DFT results

Calculations on Br2IMo (Cmcm, #63) with r2SCAN+U+rVV10 yield a volume per atom of 33 A^3/atom.
With DFT (PBE), we obtain for AgS2 (Pnnm, #58) a volume per atom of 21 A^3/atom.
With r2SCAN+rVV10, we obtain for Cl6Hg3Mn2Te2 (P-3m1, #164) a volume per atom of 28 A^3/atom.
With r2SCAN meta-GGA, we obtain for GaIn3Pd4 (Pm-3m, #221) a volume per atom of 19 A^3/atom.
Calculations on Cr2TaO6 (C2/m) with r2SCAN+U+rVV10 yield a volume per atom of 10 A^3/atom.
Calculations on WP2 (C2/m) with DFT (PBE) yield a volume per atom of 15 A^3/atom. In the lab, it shows a volume of 14.60 Å³/atom (diffraction).
Calculations on Mn2P2Sc (I4/mmm, #139) with r2SCAN meta-GGA yield a volume per atom of 14 A^3/atom.
With r2SCAN meta-GGA, we obtain for ScWOs2B2 (P-62m) a volume per atom of 12 A^3/atom.
With r2SCAN+D4, we obtain for As3O2PS4 (P2_1/m, #11) a volume per atom of 23 A^3/atom.
With r2SCAN meta-GGA, we obtain for Fe2NaO4 (P-1, #2) a volume per atom of 12 A^3/atom.
Calculations on Al2BeS3Se (Ima2, #46) with DFT (PBE) yield a volume per atom of 17 A^3/atom.
With DFT (PBE), we obtain for CoFeGaTi (F-43m, #216) a volume per atom of 12 A^3/atom.
With DFT (PBE), we obtain for KPF6 (potassium hexafluorophosphate) (R-3m, #166) a volume per atom of 15 A^3/atom. Measurements on KPF6 (Pa-3) find a volume of 14.32 Å³/atom (diffraction).
Calculations on Rb2SnTeO6 (P-31c) with r2SCAN+rVV10 yield a volume per atom of 17 A^3/atom.
With r2SCAN meta-GGA, we obtain for Zr2BS (P63/mmc) (no spin) a volume per atom of 17 A^3/atom.
With r2SCAN meta-GGA, we obtain for AgLiScSi2 (I-4m2, #119) a volume per atom of 16 A^3/atom.
With r2SCAN meta-GGA, we obtain for Ti4SnC2S (P-6m2) a volume per atom of 14 A^3/atom.
Calculations on As2CsIr2 (I4/mmm, #139) with r2SCAN meta-GGA yield a volume per atom of 24 A^3/atom.
With r2SCAN meta-GGA, we obtain for Bi2Cu4S5 (R-3m, #166) a volume per atom of 20 A^3/atom.
Calculations on CdF6Ni (R-3, #148) with r2SCAN+U yield a volume per atom of 12 A^3/atom.
Calculations on KNaO4S (P3m1, #156) with r2SCAN meta-GGA yield a volume per atom of 14 A^3/atom. As measured, KNaO4S (P3m1) has a volume of 13.96 Å³/atom (diffraction).
With DFT (PBE), we obtain for C2TiW (R-3m, #166) a volume per atom of 10 A^3/atom.
With r2SCAN meta-GGA, we obtain for Dy2S3Sc (I4/mmm, #139) a volume per atom of 20 A^3/atom.
Calculations on Na2O6OsRu (R-3, #148) with r2SCAN meta-GGA yield a volume per atom of 11 A^3/atom.
Calculations on B2GeMgO6 (R-3, #148) with HSE06 hybrid DFT yield a volume per atom of 9 A^3/atom.
Calculations on Al3Ba2CaSi3 (P6_3/mcm, #193) with r2SCAN meta-GGA yield a volume per atom of 26 A^3/atom.
With r2SCAN+rVV10, we obtain for Ba(PF6)2 (Pa-3) a volume per atom of 14 A^3/atom.
Calculations on Ir3La2RhSi4 (Ibam, #72) with r2SCAN meta-GGA yield a volume per atom of 18 A^3/atom.
With DFT (PBE), we obtain for F6MnNi (Fm-3m, #225) a volume per atom of 14 A^3/atom.
Calculations on AuC3HgKN3 (C2/m, #12) with DFT (PBEsol) yield a volume per atom of 20 A^3/atom.
With r2SCAN+D3, we obtain for PtSeTe (P3m1, #156) a volume per atom of 23 A^3/atom.
With r2SCAN+U, we obtain for BrCoI (Cc, #9) a volume per atom of 35 A^3/atom.